HISS predicts that Cd4ZnSSe4 in R3m has a calculated direct band gap of 1.951 eV and a harmonic mean of the directional hole effective masses of 0.359 mₑ.
HSE12 gives the (100) surface of ordered Zr₀.₅Ti₀.₅O₂ in P4̄2₁m, no. 113 (film thickness 9.4 Å) a calculated direct band gap of 5.125 eV. Measurements on bulk Zr0.5Ti0.5O2 (alloy, Pbcn) find a band gap of 3.65 eV (diffuse reflectance at room temperature).
HSE predicts that the (001) surface of ordered Ga₀.₅Al₀.₅Cl₂ in P2₁/c, no. 14 (film thickness 4.7 Å) has a calculated direct band gap of 5.397 eV.
HSE predicts that the (112̄0) surface of Cd₂ZnS₂Te in P3m1, no. 156 (film thickness 4.1 Å) has a calculated direct band gap of 3.145 eV.
HSE predicts that the (101̄0) surface of LiRhS₂ in P3̄m1, no. 164 (film thickness 6.2 Å) has a calculated direct band gap of 1.247 eV.
HSE predicts that CdInPS in R3m has a calculated direct band gap of 1.563 eV.
r²SCAN+D4 predicts that the (110) surface of Rb₂CdZn₂O₄ in C2/m, no. 12 (film thickness 6.5 Å) (remark: doubtful: the cells may differ in a second way, such as a distortion that only some of them made, so their differences needn't come from the stated change) has a calculated direct band gap of 2.147 eV.
HSE06+D3 gives a sheet of CaMgP2Se6 in R3 (4 layers) a calculated direct band gap of 3.157 eV.
r²SCAN gives the (100) surface of Ag₂GeSSe₂ in Cmc2₁, no. 36 (film thickness 12.1 Å) a calculated direct band gap of 1.117 eV.
sX-LDA predicts that Rb₂NaP in P6₃/mmc, no. 194 has a calculated direct band gap of 0.414 eV and a harmonic mean of the directional hole effective masses of 1.026 mₑ.
HSE12s predicts that the (010) surface of alpha-PbO2 in Pbcn (11.9 Å film) has a calculated direct band gap of 1.428 eV.
HSE gives the (112̄0) surface of Ge₅S₂Se₂Te in R3m, no. 160 (film thickness 5.9 Å) a calculated direct band gap of 1.401 eV.
HSE06+D3(BJ) gives a two-dimensional (2D) nanosheet of Zr₂SSeTe₂ in Pm, no. 6 (4 layers thick) (remark: doubtful) a calculated direct band gap of 0.265 eV.
r²SCAN+D3(BJ)-ATM predicts that chalcopyrite CuBSe2 in I-42d has a calculated direct band gap of 1.693 eV.
r²SCAN predicts that the (010) surface of InGa₂As₂Sb in Cm, no. 8 (film thickness 10.5 Å) has a calculated direct band gap of 1.182 eV.
GW (G0W0@r²SCAN) gives Ge₃SeTe₂ in P3m1, no. 156 a calculated direct band gap of 0.846 eV.